Comparing methods with experiment: highest zone-center phonon (calculated without LO-TO splitting)

K2SO4 (Pnma). Measurements give 1146 cm⁻¹ (powder, Raman). Calculations give 1164 cm⁻¹ with r²SCAN, 1193 cm⁻¹ with HSE, 1141 cm⁻¹ with GGA-PBEsol, 1164 cm⁻¹ with r2SCAN, harmonic and 1169 cm⁻¹ with LDA.

Li2CO3 (C2/c). Measurements give 1468 cm⁻¹ (powder, ATR infrared spectroscopy). Calculations give 1451 cm⁻¹ with GGA-PBE.

delafossite CuAlO2 (R-3m). Measurements give 767 cm⁻¹ (delafossite, powder, Raman spectroscopy) and 773 cm⁻¹ (delafossite 3R, powder, 300 K, Raman spectroscopy). Calculations give 777.4 cm⁻¹ with LDA, 772.8 cm⁻¹ with HSE, 730.6 cm⁻¹ with GGA-PBE, 730.1 cm⁻¹ with BEEF-vdW and 773.1 cm⁻¹ with r²SCAN.

CaB6 (Pm-3m). Experiment gives 1291 cm⁻¹ (13 K, Raman scattering). Calculations give 1315 cm⁻¹ with LDA, 1280 cm⁻¹ with r²SCAN, 1320 cm⁻¹ with CHGNet 0.3.0 (machine-learned potential), 1258 cm⁻¹ with GGA-PBE and 1289 cm⁻¹ with GGA-PBEsol.

vacancy-ordered double perovskite Cs2PdCl6 (Fm-3m). Measurements give 338 cm⁻¹ (powder, far-infrared ATR peak). Calculations give 316.8 cm⁻¹ with GGA-PBE.

zinc-blende InAs. In the lab it is 217.4 cm⁻¹ (zincblende, 300 K, polarized micro-Raman) and 217.3 cm⁻¹ (zinc blende, 300 K, Raman). Calculations give 213 cm⁻¹ with HSE, 214.6 cm⁻¹ with LDA, 208.7 cm⁻¹ with GGA-PBEsol, 200.4 cm⁻¹ with GGA-PBE and 181 cm⁻¹ with vdW-DF2.

Mg2FeH6 (Fm-3m). Measurements give 1873 cm⁻¹ (Raman and inelastic neutron scattering). Calculations give 1936 cm⁻¹ with BLYP, 1984 cm⁻¹ with r²SCAN, 1912 cm⁻¹ with MACE-MPA-0 (machine-learned potential), 1924 cm⁻¹ with GGA-PBEsol and 1915 cm⁻¹ with GGA-PBE.

rock-salt AgBr (Fm-3m). Measurements give 79 cm⁻¹ (290 K, far-infrared reflection) and 85 cm⁻¹ (25 K, far-infrared reflection). Calculations give 66.6 cm⁻¹ with HSE, 96.6 cm⁻¹ with LDA, 68.7 cm⁻¹ with PBE0, 68.22 cm⁻¹ with GGA-PBE and 81.8 cm⁻¹ with HSEsol.

B20 CoSi. Measurements give 420 cm⁻¹ (single crystal, infrared reflectivity) and 423.4 cm⁻¹ (B20 cubic, single crystal, 40 K, inelastic neutron scattering). Calculations give 423.7 cm⁻¹ with GGA-PBE, 445.7 cm⁻¹ with r²SCAN, 442.7 cm⁻¹ with SG4, 446.6 cm⁻¹ with AM05 and 449.6 cm⁻¹ with LDA.

Cu2O (Pn-3m). In the lab it is 79 meV, or 637 cm⁻¹ (Γ4- (Γ15-) mode) and 605 cm⁻¹ (cuprite, single crystal, infrared reflectance with Kramers-Kronig transformation). Calculations give 653.8 cm⁻¹ with GGA-PBEsol, 684.6 cm⁻¹ with LDA, 660.3 cm⁻¹ with WC, 627.2 cm⁻¹ with HSE and 610.1 cm⁻¹ with GGA-PBE.

zinc-blende CdTe. Measurements give 141 cm⁻¹ (Raman scattering). Calculations give 131.2 cm⁻¹ with GGA-PBE, 135 cm⁻¹ with HSE, 136 cm⁻¹ with PBE0, 136.9 cm⁻¹ with r²SCAN and 151.2 cm⁻¹ with LDA.

cubic perovskite KNbO3. Experiment gives 815 cm⁻¹ (cubic, 1180 K, LO3 mode, IR reflectance) and 826 cm⁻¹ (cubic, 710 K, LO3 mode, IR reflectance). Calculations give 466.5 cm⁻¹ with GGA-PBE, 522 cm⁻¹ with LDA, 445.4 cm⁻¹ with PET-MAD-S 1.6 (machine-learned potential), 469.9 cm⁻¹ with SevenNet-0+D3(BJ) (machine-learned potential) and 487 cm⁻¹ with GGA-PBEsol.